DFT results

germanium-II / PBE+D3(BJ) / average DOS within approximately ±0.2 eV of the Fermi level 0.400 states/eV per atom / Fermi velocity averaged over the Fermi surface 13.36 10⁵ m/s
RbLaHf2S6 (P4/mmm) / AM05 / hole effective mass m_h* harmonically averaged over directions 0.684 m_e
VMo₂Si₆ (Fmmm) / SevenNet-l3i5 (machine-learned potential) / softest optical mode frequency at q = 0 (negative if unstable) 81.24 1/cm
Nb₃W₃Zn₄ (Amm2) / GGA-PBE / maximum first-shell bond length around niobium 3.037 angstrom
ordered YGa₀.₅In₀.₅N₂ (I-4m2), at the lattice parameters of Y₂ScInN₄ / MS2 (remark: doubtful) / hole effective mass m_h* harmonically averaged over directions 0.626 m_e
BiSb₅Te₉, ultrathin sheet / GGA-PBE / hole effective mass m_h* harmonically averaged over directions 0.580 m_e
ordered Cd₀.₂₅Zn₀.₇₅S₀.₇₅Se₀.₂₅ (Cm), (001)-plane biaxial strain: +1.6%, cell clamped out of plane / PET-MAD-S 1.6 (machine-learned potential) / strain energy per atom 5.090 meV/atom / average in-plane stress (tensile positive) 2.256 GPa
theta-alumina, shear strain of +3.38% between the [001] and [010] directions / rigid-ion Morse (force field) / strain energy per atom 2.192 meV/atom / shear stress τ 2.320 GPa
C15 ZrFe₂ (Fd-3m) / GGA-PBEsol / mean atomic volume 14 A^3/atom [measured: volume 14.83 Å³/atom (diffraction)]
MnP-type iron arsenide, (001) biaxial strain, ε = -1.5% / PET-OMat-S (machine-learned potential) / strain energy per atom 5.943 meV/atom / average in-plane stress (tensile positive) -4.862 GPa
ordered CaZnS₁.₅Se₀.₅ (P3m1) / SCAN / calculated bandgap 2.0 eV
Zr2TiGeO8 (Cm), +2% biaxial strain in the (100) plane / GGA-PBEsol / mean atomic volume 13 A^3/atom
hcp Cr (P63/mmc) / r²SCAN / average DOS within approximately ±0.2 eV of the Fermi level 1.249 states/eV per atom / Fermi velocity averaged over the Fermi surface 3.664 10⁵ m/s
Ga2TeS (R-3m), +1% biaxial strain in the (10-10) plane / GGA-PBEsol / average DOS within approximately ±0.2 eV of the Fermi level 0.423 states/eV per atom / Fermi velocity averaged over the Fermi surface 8.438 10⁵ m/s / strain energy per atom 1.259 meV/atom / average in-plane stress (tensile positive) 0.981 GPa
InGaO3 (Pm-3m) / r²SCAN (remark: doubtful) / average DOS within approximately ±0.2 eV of the Fermi level 0.257 states/eV per atom
ordered Hf₀.₅Ti₀.₅S₂ (P2/m), shear strain of +0.75% between the [010] and [001] directions / HSE / calculated bandgap 0.8 eV
FeAlO3 (R32) / GGA-PBEsol / net magnetic moment μ 0.0 μB/atom [measured: FeAlO3 (orthorhombic, Pna21): saturation moment per atom 0.08 μB (powder, approximate, spontaneous magnetization per Fe)]
CuPt-ordered GaP₀.₅As₀.₅, -1% [11-20] uniaxial strain / PBE0@PBE / calculated smallest valence-to-conduction band gap at the same k-point 2.120 eV [measured: GaP0.5As0.5 (alloy, F-43m): smallest direct gap 2.04 eV (polycrystal, 1e+17 carriers per cm³, 300 K, electroreflectance)]
cubic calcium hafnate / r²SCAN (remark: doubtful) / mean atomic volume 13 A^3/atom
ordered Na₀.₅Li₀.₅AsSe₂ (Cm), +1% [010] uniaxial strain / GGA-PBEsol / hole effective mass m_h* harmonically averaged over directions 0.444 m_e / strain energy per atom 0.579 meV/atom / uniaxial stress (tension positive) 0.916 GPa
CePdAs (P6₃/mmc) / PET-OMat-S (machine-learned potential) / formation energy from the elements -1.1 eV per atom
ordered Ta₁.₅Nb₁.₅Ga (Pmm2) / r²SCAN / average DOS within approximately ±0.2 eV of the Fermi level 1.221 states/eV per atom
BaY2Ta2O9 (I4/mmm), at 4 GPa / r²SCAN / calculated smallest valence-to-conduction band gap at the same k-point 2.756 eV
YTaS₄ (C2/c) / r²SCAN / mean first-shell distance at the S site 2.389 angstrom
ZnHgI4 (P-4m2), -2.4% uniaxial strain along [100] / r2SCAN+rVV10 / calculated smallest valence-to-conduction band gap at the same k-point 1.940 eV
ZnO (P42/mnm), +0.5% biaxial strain in the (001) plane / HSE06@PBE / calculated smallest valence-to-conduction band gap at the same k-point 2.449 eV [measured: unstrained ZnO (P63mc): band gap 3.37 eV (300 K)]
TlMnF3 (Pm-3m) / GGA-PBEsol / formation energy from the elements -2.1 eV per atom
Be2Zn3Se2Te3 (R3m) / HSE / calculated smallest valence-to-conduction band gap at the same k-point 1.784 eV
ordered Sn₀.₁Si₀.₄Ge₀.₅ (I-4m2), -0.5% [110] uniaxial strain / PET-MAD-S 1.6 (machine-learned potential) / mean atomic volume 23 A^3/atom
Re₂PtGa (Pmmm) / MACE-MPA-0 (machine-learned potential) / mean atomic volume 15 A^3/atom
MnFePtPd (P4mm) / GGA-PBE (remark: not the ground state) / volumetric mass density 11.62 g/cm3 / mean nearest-neighbour (NN) spacing 2.661 angstrom / unit-cell edge length a 3.190 angstrom / c 5.787 angstrom / mean distance d_avg of the 14 nearest atoms from the Pd site 2.862 angstrom
beta-MoSi2 (P6222) / GGA-PBEsol / mean atomic volume 13 A^3/atom [measured: MoSi2 (I4/mmm): volume 13.42 Å³/atom (diffraction)]